[PET-OMat-S (machine-learned potential)] orthorhombic Mo6BC3 in Amm2: heat of formation = 0.07 eV/atom
[PET-OMat-S (machine-learned potential)] MnFeCo2Ni4 in C2/m: heat of formation = -0.05 eV/atom
[DFT (PBEsol)] rhombohedral CdPtCl6 in R-3: heat of formation = -0.71 eV/atom
[DFT (PBE)] tetragonal Rb2SnBrClI4 in I4mm: heat of formation = -1.13 eV/atom
[SevenNet-0 (machine-learned potential)] HgSnSb2Te5 in P3m1 (remark: doubtful: it includes the strain energy of another functional's geometry): heat of formation = -0.17 eV/atom
[RPBE] tetragonal ZnN2 in I4/mmm: heat of formation = 1.10 eV/atom
[DFT (PBEsol)] hexagonal Fe3Sn in P63/mmc, ferromagnetic order: heat of formation = 0.02 eV/atom
[DFT-LDA] tetragonal Fe3Co2Mn in P4/mmm (remark: doubtful: it includes the strain energy of another functional's geometry): heat of formation = 0.11 eV/atom
[PBE+D3(BJ)] hexagonal TiMo3S8 in P-6m2: heat of formation = -1.07 eV/atom
[AM05] MnCoB2 in I-4m2 (remark: doubtful: it includes the strain energy of another functional's geometry): heat of formation = -0.51 eV/atom
[r2SCAN meta-GGA] PbGe5 in I-4m2: heat of formation = 0.13 eV/atom
[DFT (PBEsol)] monoclinic CdHg4ZnS6 in Cm: heat of formation = -0.37 eV/atom
[PW91] monoclinic Ge6SSe2Te3 in C2 (remark: doubtful: it includes the strain energy of another functional's geometry): heat of formation = -0.15 eV/atom
[r2SCAN meta-GGA] tetragonal Sc2Ru3Pd3C2 in P-4m2: heat of formation = -0.29 eV/atom
[DFT (PBEsol)] rhombohedral Zn7S4Se3 in R3m, R3m-type order, 14% pairs of dissimilar atoms: heat of formation = -0.74 eV/atom
[PET-MAD-S 1.6 (machine-learned potential)] orthorhombic CsInCl2 in Cmcm: heat of formation = -1.56 eV/atom
[DFT-LDA] rhombohedral ZnGeN2 in R3m (remark: doubtful: it includes the strain energy of another functional's geometry): heat of formation = -0.31 eV/atom
[r2SCAN meta-GGA] orthorhombic WMoO6 in Cmmm: heat of formation = -2.14 eV/atom
[revTPSS] Zr2AgC in P63/mmc (remark: doubtful: it includes the strain energy of another functional's geometry): heat of formation = -0.53 eV/atom
[SevenNet-0+D3(BJ) (machine-learned potential)] rhombohedral TiZrO4 in R-3m: heat of formation = -3.15 eV/atom; vs observed: TiZrO4 (orthorhombic alpha-PbO2 type, disordered, Pbcn): formation enthalpy = -2015 kJ/mol (powder, 298 K, oxide-melt solution calorimetry with tabulated oxide enthalpies)
[SevenNet-0 (machine-learned potential)] cubic BaPbO3 in Pm-3m: heat of formation = -1.73 eV/atom
[PET-MAD-S 1.6 (machine-learned potential)] tetragonal TaNbCN in P4/mmm: heat of formation = -0.90 eV/atom
[PBE+D3(BJ)] trigonal TiSn3Te8 in P-3m1: heat of formation = -0.24 eV/atom
[DFT (PBE)] HfTaN2 in P-3m1 (remark: doubtful: it includes the strain energy of another functional's geometry): heat of formation = -1.05 eV/atom
[vdW-DF-cx] MoPt2-type VPt2: heat of formation = -0.57 eV/atom; vs observed: formation enthalpy = -111.6 kJ/mol (direct synthesis calorimetry at 1473 K)
[r2SCAN meta-GGA] Sn5ZnO6 in Cm (remark: doubtful: it includes the strain energy of another functional's geometry): heat of formation = -1.31 eV/atom
[DFT (PBEsol)] monoclinic CrPdOSe in Pm (remark: doubtful: it includes the strain energy of another functional's geometry): heat of formation = -0.67 eV/atom
[SevenNet-l3i5 (machine-learned potential)] trigonal AuAgSn2 in P3m1: heat of formation = -0.10 eV/atom
[DFT (PBEsol)] rhombohedral YbPbS2 in R-3m (remark: doubtful): heat of formation = -1.43 eV/atom
[DFT (PBE)] tetragonal Mg2CdBiCl3 in P4/mmm: heat of formation = -0.93 eV/atom
[RPBE] AuBiCl4 in C2/m (remark: doubtful: it includes the strain energy of another functional's geometry): heat of formation = -0.57 eV/atom
[DFT (PBE)] orthorhombic AuBiV2O6 in Pmm2 (remark: doubtful: it includes the strain energy of another functional's geometry): heat of formation = -1.56 eV/atom